Computed values

Q: What does TASK give for tetragonal AuCsSe<sub>2</sub> (P4/mbm) (at a pressure of 2 GPa)?
A: The computed band-gap energy is 1.35 eV.

Q: What does GAM give for orthorhombic Cu<sub>2</sub>Fe (Fmmm) ((001) biaxial strain, ε = +0.75%) (remark: not the ground state)?
A: The computed band-gap energy is 0.00 eV.

Task: estimate the SCAN result for orthorhombic F<sub>7</sub>GaRbSc (Imma).
Answer: computed band-gap energy 5.93 eV

Task: estimate the HSE12 result for Ta (Fd-3m).
Answer: computed band-gap energy 0.00 eV
As measured, Ta (Im-3m) has a band gap of 0 eV (a metal, no gap).

Q: What does hybrid DFT (HSE06) give for rhombohedral MoO<sub>2</sub>Zn (R-3m)?
A: The computed band-gap energy is 0.00 eV.

Task: estimate the hybrid DFT (HSE06) result for GaSbSe (Cm) (at 2 GPa).
Answer: computed band-gap energy 1.54 eV

Task: estimate the hybrid DFT (HSE06) result for LuFeNO (P4/mmm) (remark: doubtful).
Answer: computed band-gap energy 1.11 eV

Q: What does hybrid DFT (HSE06) give for monoclinic MgSc<sub>2</sub>Se<sub>2</sub>Te<sub>2</sub> (C2)?
A: The computed band-gap energy is 2.25 eV.

Q: What does GLLB-SC give for tetragonal Br<sub>6</sub>Cs<sub>2</sub>HgPd (I4/mmm) (-1% [100] uniaxial strain)?
A: The computed band-gap energy is 2.66 eV.

Task: estimate the hybrid DFT (HSE06) result for orthorhombic NaSbTe<sub>2</sub> (Amm2) (50% unlike-species pairs, P1 ordering).
Answer: computed band-gap energy 0.94 eV
Experimentally, NaSbTe2 (alloy, Fm-3m) has a band gap of 0.47 eV.

Task: estimate the HSE06+D3 result for monoclinic C<sub>4</sub>H<sub>4</sub>Cl<sub>2</sub>HgN<sub>2</sub>O (P2<sub>1</sub>/c) (at a pressure of 4.5 GPa).
Answer: computed band-gap energy 3.68 eV

Task: estimate the hybrid DFT (HSE06) result for orthorhombic CdK<sub>2</sub>SiTe<sub>4</sub> (Fmm2) ((010) biaxial strain, ε = +0.75%).
Answer: computed band-gap energy 1.39 eV

Q: What does DFT (LDA) give for triclinic STe<sub>2</sub>Zn<sub>3</sub> (P1)?
A: The computed band-gap energy is 0.51 eV.

Q: What does MN15-L give for Zr3Au5 (P4/mmm)?
A: The computed band-gap energy is 0.00 eV.

Q: What does hybrid DFT (HSE06) give for monoclinic Hg<sub>4</sub>Se<sub>2</sub>Te<sub>3</sub>Zn (Cm)?
A: The computed band-gap energy is 0.00 eV.

Q: What does DFT (LDA) give for trigonal AlBrS (P3m1)?
A: The computed band-gap energy is 2.23 eV.